Experiment gives Sn (I4/mmm) a volume of 29.51 Å³/atom (diffraction).
Task: estimate the r²SCAN result for bct Sn in I4/mmm.
Answer: cell volume per atom 27.0 Å³ per atom

Task: estimate the PET-OMat-S (machine-learned potential) result for ScRh3Co3P4 in Pm, No. 6 (uniaxial strain ε = -2.4% along [010]).
Answer: strain energy 4.135 meV per atom and uniaxial stress σ (positive in tension) -4.375 GPa

Q: What does MACE-MPA-0 (machine-learned potential) give for InAl3PAs3 in R3m, No. 160?
A: The ΔHf is -0.42 eV atom⁻¹.

Task: estimate the GGA-PBEsol result for Sn2GeSiO8 in C2, No. 5 (uniaxial strain ε = -1.5% along [100]).
Answer: maximum first-shell bond length around oxygen 1.968 Å

Task: estimate the GGA-PBEsol result for Pb2SSe in R-3m, No. 166.
Answer: isotropic shear modulus μ (Hill approximation) 31.40 GPa, E_VRH 79.55 GPa, elastic stiffness c11 96.83 GPa, elastic stiffness c12 29.52 GPa and elastic stiffness c13 44.34 GPa

Q: What does GGA-PBEsol give for TaNbN2 in Pmm2, No. 25?
A: The ΔHf is -1.37 eV atom⁻¹.

Task: estimate the optB88-vdW result for SnGeIn2Te5 in R3m, No. 160 (using the SnGeBi2Te5 cell parameters).
Answer: DOS within ~0.2 eV of EF 0.326 states/eV per atom

Q: What does MACE-MPA-0 (machine-learned potential) give for CoPd in Pm-3m, No. 221?
A: The relative energy vs. the P-6m2 polymorph is 77.13 meV per atom.

Q: What does WC give for FeCoPt in Imm2, No. 44?
A: The magnetic moment per atom is 1.59 μB/atom.

Q: What does PET-OMAD-S+D3(BJ) (machine-learned potential) give for W2Mo2S3Se5 in P3m1 (at 6 GPa)?
A: The cell volume per atom is 16.7 Å³ per atom.

Task: estimate the PET-MAD-S 1.6 (machine-learned potential) result for Cs2TiF6 in P-3m1, No. 164.
Answer: bulk elastic modulus 28 GPa

Task: estimate the HSE06@PBE result for MgS in P63mc (-2.4% biaxial strain in the (0001) plane).
Answer: calculated E_gap 4.70 eV

Task: estimate the vdW-DF-C09 result for TiWSi4 in Amm2, No. 38 (uniaxial strain ε = -2% along [100]).
Answer: DOS within ~0.2 eV of EF 0.588 states/eV per atom

Q: What does PET-OMat-S (machine-learned potential) give for an isolated sheet of CrPS4 (biaxially strained in plane by -1%)?
A: The strain energy is 1.403 meV per atom and the average in-plane stress (tensile positive) is -0.688 N/m.

Task: estimate the GGA-PBEsol result for LiSbHf2O6 in I-42m (at 2 GPa).
Answer: ΔV/V -1.184 %

Task: estimate the GFN1-xTB (tight binding) result for WMo3S8 in Pmm2 (remark: doubtful: it relaxed to a cell whose proportions differ from the given one's by over 8%).
Answer: me* 0.83 m₀

Task: estimate the HSE06@PBE result for CdHg2Zn2S5 in Imm2 (+1.5% biaxial strain in the (010) plane).
Answer: calculated E_gap 1.53 eV

Q: What does revPBE give for Zr3HfO8 in R-3m, No. 166?
A: The cell volume per atom is 11.3 Å³ per atom.

Q: What does MACE-MPA-0 (machine-learned potential) give for HfZr2TiN4 in Pmm2, No. 25?
A: The minimum optical phonon frequency ω_min at the Γ point (imaginary modes negative) is 103.7 cm⁻¹.

Q: What does LDA give for AgCuAl2 in P-6m2, No. 187 (+1% equibiaxial strain in (10-10))?
A: The calculated E_gap is 0.00 eV.

Task: estimate the GGA-PBE result for HfTaO4 in R-3m, No. 166 (uniaxial strain ε = -1.5% along [0001]).
Answer: cell volume per atom 10.7 Å³ per atom

Q: What does GGA-PBEsol give for InScN2 in P3m1 (remark: doubtful)?
A: The static relative permittivity is 13.9.

Q: What does GGA-PBEsol give for tetragonal Ruddlesden-Popper Sr3Hf2O7 (pressure: 4.5 GPa)?
A: The direction-averaged hole mass mh (harmonic mean) is 1.330 m₀.

Task: estimate the r²SCAN result for TaVCN in Pmm2, No. 25.
Answer: cell volume per atom 10.0 Å³ per atom

When SbI3 (R-3) is measured, the volume is 42.20 Å³/atom (diffraction).
Task: estimate the r2SCAN+D3(BJ) result for rhombohedral SbI3 in R-3.
Answer: cell volume per atom 41.6 Å³ per atom

Q: What does GGA-PBE give for an isolated sheet of SnPtSe4 (biaxially strained in plane by -1.2%)?
A: The electron affinity χ is 4.56 eV.

Task: estimate the SevenNet-0 (machine-learned potential) result for SnGeSiTe6 in Cc, No. 9 (remark: doubtful: it relaxed to a cell whose proportions differ from the given one's by over 8%; without LO-TO splitting).
Answer: maximum zone-center phonon frequency (no LO-TO splitting) 324 cm⁻¹

Q: What does GGA-PBEsol give for ScAl2N3 in P63mc (on the lattice of GaAl2N3)?
A: The direction-averaged hole mass mh (harmonic mean) is 1.669 m₀.

Measurements on unstrained Ba2LaNbO6 (C2/m) find a volume of 16.10 Å³/atom (diffraction).
Task: estimate the PET-OMAD-S+D3(BJ) (machine-learned potential) result for Ba2LaNbO6 in C2/m, No. 12 (+1% equibiaxial strain in (001)).
Answer: cell volume per atom 15.9 Å³ per atom

Task: estimate the rSCAN result for an isolated sheet of TiSSe (remark: doubtful).
Answer: electron work function 5.57 eV

Q: What does PW91 give for AuCu3-type ScIn3 in Pm-3m, No. 221 (remark: doubtful)?
A: The DOS within ~0.2 eV of EF is 0.520 states/eV per atom and the ⟨vF⟩ is 5.789 10⁵ m/s.

Task: estimate the SevenNet-l3i5 (machine-learned potential) result for BaPd2PAs in P4mm.
Answer: ΔHf -0.82 eV atom⁻¹